Within PBEsol, TiTa<sub>2</sub>Ru<sub>3</sub> intermetallic [P4/mmm, No. 123] is found to have a bulk modulus K of 259 GPa.

K4Li4Te3Se [Pm] was studied in PBEsol, where its bulk modulus K equals 23 GPa.

LuZr2N3 [P-3m1] was studied in PBEsol, where its bulk modulus K equals 241 GPa.

Within PET-OMAD-S (machine-learned potential), Cu<sub>2</sub>TlCsBrCl<sub>3</sub> [P1, No. 1] is found to have a bulk modulus K of 10 GPa.

Within LDA, ZrRuAl<sub>2</sub> intermetallic [F-43m, No. 216] is found to have a bulk modulus K of 167 GPa.

Within PBEsol, TiZnAl intermetallic [P-6m2, No. 187] is found to have a bulk modulus K of 119 GPa.

CaBe<sub>3</sub> intermetallic [P6<sub>3</sub>/mmc, No. 194] was studied in PBEsol, where its bulk modulus K equals 55 GPa.

Within PBEsol, Cs2TlInI4 [P2/m] is found to have a bulk modulus K of 14 GPa.

Zr5C2N3 [P-6m2] was studied in PET-OMat-S (machine-learned potential), where its bulk modulus K equals 200 GPa.

Within PBEsol, the magnesium yttrium iridium germanide MgYIr<sub>2</sub>Ge<sub>2</sub> [P-3m1, No. 164] is found to have a bulk modulus K of 127 GPa.

Within r2SCAN, the calcium chloride CaCl<sub>2</sub> [Fm-3m, No. 225] is found to have a bulk modulus K of 43 GPa.

Mg2LaCu2 [I4/mmm] was studied in PBEsol, where its bulk modulus K equals 60 GPa.

Within MACE-MPA-0 (machine-learned potential), YLa2Ga3 [P4/mmm] is found to have a bulk modulus K of 58 GPa.

Within PET-MAD-S 1.6 (machine-learned potential), the niobium gallium nitride NbGaN<sub>2</sub> [P3m1, No. 156] is found to have a bulk modulus K of 214 GPa.

Within PBEsol, TiNiAl intermetallic [P6<sub>3</sub>/mmc, No. 194] is found to have a bulk modulus K of 147 GPa.

Within r2SCAN, CsCl-type AlRu is found to have a bulk modulus K of 224 GPa. In experiments on it, the bulk modulus is 208 GPa (polycrystal, experimental column of Table 8).